First-principles data

Crystal & Space group & Case & Theory & Remark & Result & lab value \\
\hline
cubic Ag₃NbS₄ & #215 & - & DFT (r2SCAN) & - & arithmetic mean of the Voigt and Reuss shear moduli 11.75 GPa; Hill-averaged Young's modulus 30.47 GPa; elastic constant C11 55.76 GPa; elastic constant C12 9.56 GPa; elastic constant C44 7.20 GPa & - \\
monoclinic Ag₂LaPS₄ & #12 & - & PET-OMAD-S (machine-learned potential) & - & arithmetic mean of the Voigt and Reuss shear moduli 24.56 GPa; Hill-averaged Young's modulus 65.81 GPa; VRH Poisson's ratio 0.340; polycrystalline longitudinal sound velocity 4.263 km/s; S-wave velocity of the polycrystalline material 2.101 km/s; elastic Debye temperature θ_D 262.4 K & - \\
orthorhombic SnSi₇ & #38 & - & DFT (PBEsol) & - & arithmetic mean of the Voigt and Reuss shear moduli 52.62 GPa; Hill-averaged Young's modulus 130.4 GPa; VRH Poisson's ratio 0.239; empirically estimated Vickers hardness 7.946 GPa; polycrystalline longitudinal sound velocity 7.119 km/s; S-wave velocity of the polycrystalline material 4.170 km/s & - \\
Co4InBi & P-6m2 & - & MACE-MPA-0 (machine-learned potential) & - & arithmetic mean of the Voigt and Reuss shear moduli 31.70 GPa; Hill-averaged Young's modulus 87.35 GPa; elastic constant C11 185.3 GPa; elastic constant C12 128.0 GPa; elastic constant C13 50.36 GPa; elastic constant C33 244.5 GPa & - \\
rhombohedral Cd₂Zn₂S₃Se & #160 & - & SevenNet-0+D3(BJ) (machine-learned potential) & - & arithmetic mean of the Voigt and Reuss shear moduli 17.31 GPa; Hill-averaged Young's modulus 47.60 GPa; elastic constant C11 89.76 GPa; elastic constant C12 48.24 GPa; elastic constant C13 46.49 GPa; elastic constant C33 111.3 GPa & - \\
trigonal InAl₂AsSb₂ & #156 & at the lattice parameters of GaAl₂AsSb₂ & DFT (PBE) & doubtful & arithmetic mean of the Voigt and Reuss shear moduli 23.01 GPa; Hill-averaged Young's modulus 61.64 GPa; elastic constant C11 96.20 GPa; elastic constant C12 53.72 GPa; elastic constant C13 41.52 GPa; elastic constant C33 111.1 GPa & - \\
SrScB4C4 & P4/m & - & PET-OMAD-S (machine-learned potential) & - & arithmetic mean of the Voigt and Reuss shear moduli 102.5 GPa; Hill-averaged Young's modulus 252.8 GPa; elastic constant C11 470.7 GPa; elastic constant C12 203.4 GPa; elastic constant C13 34.70 GPa; elastic constant C33 177.0 GPa & - \\
rhombohedral Li₃Ru₃PdO₈ & #166 & - & PET-OMat-S (machine-learned potential) & - & arithmetic mean of the Voigt and Reuss shear moduli 23.85 GPa; Hill-averaged Young's modulus 66.33 GPa; elastic constant C11 155.9 GPa; elastic constant C12 114.7 GPa; elastic constant C13 63.77 GPa; elastic constant C33 131.2 GPa & - \\
tetragonal YIn₂AlN₄ & #139 & - & PET-OMAD-S (machine-learned potential) & - & arithmetic mean of the Voigt and Reuss shear moduli 112.7 GPa; Hill-averaged Young's modulus 278.5 GPa; elastic constant C11 280.7 GPa; elastic constant C12 92.59 GPa; elastic constant C13 121.8 GPa; elastic constant C33 370.3 GPa & - \\
hexagonal boron arsenide & #194 & at p = 3 GPa & GFN1-xTB (tight binding) & - & arithmetic mean of the Voigt and Reuss shear moduli 48.79 GPa; Hill-averaged Young's modulus 125.5 GPa; elastic constant C11 447.4 GPa; elastic constant C12 192.0 GPa; elastic constant C13 5.10 GPa; elastic constant C33 52.04 GPa & BAs (cubic, F-43m) at ambient pressure: shear modulus = 128 GPa, Young's modulus = 388 GPa (single crystal) \\
tetragonal HfTi₂MoN₄ & #123 & - & MACE-MPA-0 (machine-learned potential) & - & arithmetic mean of the Voigt and Reuss shear moduli 102.2 GPa; Hill-averaged Young's modulus 270.5 GPa; elastic constant C11 439.7 GPa; elastic constant C12 243.4 GPa; elastic constant C13 134.7 GPa; elastic constant C33 403.4 GPa & - \\
monoclinic Ag₃Cu₃Sn₂ & #6 & - & PET-OMAD-S (machine-learned potential) & - & arithmetic mean of the Voigt and Reuss shear moduli 29.22 GPa; Hill-averaged Young's modulus 80.05 GPa & - \\
orthorhombic Fe₃NiB₂ & #42 & - & MACE-MPA-0 (machine-learned potential) & - & arithmetic mean of the Voigt and Reuss shear moduli 128.0 GPa; Hill-averaged Young's modulus 322.5 GPa; VRH Poisson's ratio 0.260; polycrystalline longitudinal sound velocity 7.181 km/s; S-wave velocity of the polycrystalline material 4.090 km/s; elastic Debye temperature θ_D 651.5 K & - \\
wurtzite aluminum phosphide & #186 & - & GFN1-xTB (tight binding) & - & arithmetic mean of the Voigt and Reuss shear moduli 36.90 GPa; Hill-averaged Young's modulus 93.64 GPa; elastic constant C11 120.9 GPa; elastic constant C12 46.93 GPa; elastic constant C13 33.10 GPa; elastic constant C33 139.4 GPa & - \\
rhombohedral nickel(II) oxide & #166 & - & CHGNet 0.3.0 (machine-learned potential) & - & arithmetic mean of the Voigt and Reuss shear moduli 40.79 GPa; Hill-averaged Young's modulus 111.3 GPa; VRH Poisson's ratio 0.364; polycrystalline longitudinal sound velocity 5.390 km/s; S-wave velocity of the polycrystalline material 2.490 km/s; elastic Debye temperature θ_D 395.3 K & shear modulus = 90.77 GPa (298 K, Voigt-Reuss-Hill average of measured pseudocubic elastic constants), Young's modulus = 231.9 GPa (single crystal, 298 K, Voigt-Reuss-Hill average of measured pseudocubic elastic constants), Poisson's ratio = 0.278 (trigonal, single crystal, 296 K, Hill average from single-crystal constants, ultrasonic pulse), longitudinal speed of sound = 6.58 km/s (trigonal, single crystal, 296 K, Hill average from single-crystal constants, ultrasonic pulse), transverse speed of sound = 3.614 km/s (trigonal, single crystal, 300 K, Hill average from single-crystal constants, ultrasonic pulse), Debye temperature = 571.8 K (trigonal, single crystal, 300 K, from elastic constants, ultrasonic pulse) \\
cubic tin monoxide & #225 & - & rVV10 & - & arithmetic mean of the Voigt and Reuss shear moduli 27.64 GPa; Hill-averaged Young's modulus 75.56 GPa; energy difference ΔE with respect to the P4/nmm phase 402.7 meV per atom & - \\